First-principles data

| Crystal | Space group | Case | measured | Theory | Remark | Result |
|---|---|---|---|---|---|---|
| AlB3N4 | Imm2 | external pressure of 6 GPa | - | r²SCAN+D3(BJ)-ATM | - | mean atomic volume 9.2 Å³/atom |
| MgZnPI | - | sheet, +1% uniaxial strain in its plane, at right angles to a shortest lattice vector | - | MACE-MPA-0+D3(BJ) (machine-learned potential) | - | strain-induced change in total energy 0.399 meV per atom; uniaxial stress (tension positive) 0.365 N/m |
| ordered Hf0.75Ti0.25N | I4/mmm | under biaxial strain of -1.2% in the (001) plane | - | PET-MAD-S 1.6 (machine-learned potential) | - | strain-induced change in total energy 6.214 meV per atom; average in-plane normal stress (+ tensile, − compressive) -7.666 GPa |
| Eu2Fe15Al2C3 | R-3m | - | - | PBE+U | - | total magnetic moment per atom 0.69 μ_B/atom |
| GeSb2Se2Te2 | - | sheet, uniaxially strained by +0.75% along a shortest lattice vector | - | r²SCAN+SOC | doubtful | electron affinity (EA) 5.83 eV |
| cassiterite (SnO2) | - | under biaxial strain of -1.6% in the (001) plane | - | DFT (LDA) | - | strain-induced change in total energy 6.153 meV per atom; average in-plane normal stress (+ tensile, − compressive) -5.366 GPa |
| AgAl | Pmmn | under biaxial strain of +2.4% in the (010) plane | - | RPBE | - | electronic density of states at the Fermi level N(E_F) 0.262 states/eV per atom; strain-induced change in total energy 4.507 meV per atom; average in-plane normal stress (+ tensile, − compressive) 1.536 GPa |
| Sc2InYN4 | P2/m | - | - | DFT (LDA) | doubtful: it includes the strain energy of another functional's geometry | formation energy per atom -1.60 eV per atom |
| Be3ZnS3Se | R3m | - | - | PET-OMat-S (machine-learned potential) | - | polycrystalline shear modulus in the Voigt-Reuss-Hill approximation 51.09 GPa; aggregate Young's modulus Y (VRH) 126.1 GPa; single-crystal elastic constant C11 148.3 GPa; single-crystal elastic constant C12 43.66 GPa; single-crystal elastic constant C13 37.08 GPa; single-crystal elastic constant C33 181.4 GPa |
| Hf2ZrC3 | I4/mmm | - | - | PET-MAD-S 1.6 (machine-learned potential) | - | mean atomic volume 12.7 Å³/atom |
| KLaZr2O6 | P4/mmm | - | - | DFT (LDA) | - | calculated smallest direct gap 3.194 eV |
| CdV2O6 | Fm-3m | external pressure of 20 GPa | - | DFT-PBEsol | doubtful: the gap is so narrow that the bands may be crossed or inverted | calculated VBM–CBM gap 0.07 eV |
| cubic perovskite KNbO3 | - | under biaxial strain of +2.25% in the (001) plane | - | LAK | - | calculated smallest direct gap 2.459 eV |
| BTiN2Cl | I-4m2 | - | - | vdW-DF-cx | - | formation energy per atom -1.17 eV per atom |
| ordered In0.4Ga0.6P | R3m | - | - | DFT-PBEsol | - | mean atomic volume 22.2 Å³/atom |
| Au2Cu | P-3m1 | +0.75% biaxial strain in the (0001) plane | - | DFT-PBE | doubtful | perpendicular strain ε_⊥ along the (0001) normal -0.790 % |
| HgBi2TiO6 | P4mm | - | - | PBE+D3(BJ) | - | mass density 8.294 g/cc; mean nearest-neighbour (NN) spacing 2.006 angstrom; unit cell dimension a 5.343 angstrom; c-axis lattice parameter 5.347 angstrom; mean bond length between the Hg site and its 5 nearest neighbours 2.319 angstrom |
| Pr3NiGe2 | Pnma | - | - | DFT-PBE | - | mean atomic volume 25.2 Å³/atom |
| vacancy-ordered double perovskite Cs2PtI6 | - | - | optical gap 1.3 eV (powder, UV-vis-NIR with integrating sphere) | hybrid DFT (HSE06) | - | calculated VBM–CBM gap 1.43 eV |
| C36 TaCo2 | P63/mmc | - | TaCo2 (Fd-3m): volume 12.59 Å³/atom (diffraction) | DFT-PBEsol | - | mean atomic volume 12.2 Å³/atom |
| ordered In0.25Al0.75N | P3m1 | - | - | LAK | - | calculated VBM–CBM gap 2.14 eV |
| CuScO2 | P4/mmm | - | CuScO2 (P63/mmc): volume 12.77 Å³/atom (100 K, diffraction) | RPBE+U | - | mean atomic volume 11.0 Å³/atom |
| TiTaRuAl | Pmmm | - | - | DFT-PBEsol | - | mean atomic volume 15.1 Å³/atom |
| D022 TiAl3 | I4/mmm | - | - | PET-OMAD-S (machine-learned potential) | without LO-TO splitting | highest Γ-point phonon frequency 334 cm⁻¹ |
| Ag2Al3 | P-3m1 | uniaxially strained by -3% along [0001] | - | DFT (r2SCAN) | - | mean atomic volume 17.3 Å³/atom |
| VWN2 | P-3m1 | - | - | DFT-PBEsol | - | mass density 11.86 g/cc; mean nearest-neighbour (NN) spacing 2.089 angstrom; unit cell dimension a 2.783 angstrom; c-axis lattice parameter 5.487 angstrom; mean bond length between the V site and its 6 nearest neighbours 2.066 angstrom |
| Sr2TiSnO6 | I4/m | - | - | DFT-PBE | - | mass density 5.601 g/cc; mean nearest-neighbour (NN) spacing 2.117 angstrom; unit cell dimension a 5.655 angstrom; c-axis lattice parameter 8.117 angstrom; mean bond length between the Ti site and its 6 nearest neighbours 1.977 angstrom |
| ordered Sb2S1.5Se1.5 | Pm | under biaxial strain of -1.2% in the (001) plane | - | PBE+D3(BJ) | - | unit cell dimension a 11.00 angstrom; lattice parameter b 3.868 angstrom; c-axis lattice parameter 11.54 angstrom; mass density 5.550 g/cc; mean nearest-neighbour (NN) spacing 2.615 angstrom; shortest Sb nearest-neighbour distance 2.506 angstrom |
| ordered In0.2Al0.8Sb | R3m | external pressure of 2 GPa | - | DFT (r2SCAN) | - | hole conductivity effective mass (directional harmonic mean) 0.215 m0 |
| ordered In0.75Ga0.25Se0.75S0.25 | - | sheet, biaxial strain ε_∥ = -1.2% | - | DFT-PBE | - | electron band mass 0.20 m0 |
| Li2CoGeO4 | P2/m | - | - | SevenNet-0 (machine-learned potential) | - | wavenumber of the lowest-lying optical phonon at the Brillouin zone centre (negative if imaginary) -61.25 cm⁻¹ |
| RuFe3Si4 | R3 | - | - | DFT (LDA) | - | mean atomic volume 11.1 Å³/atom |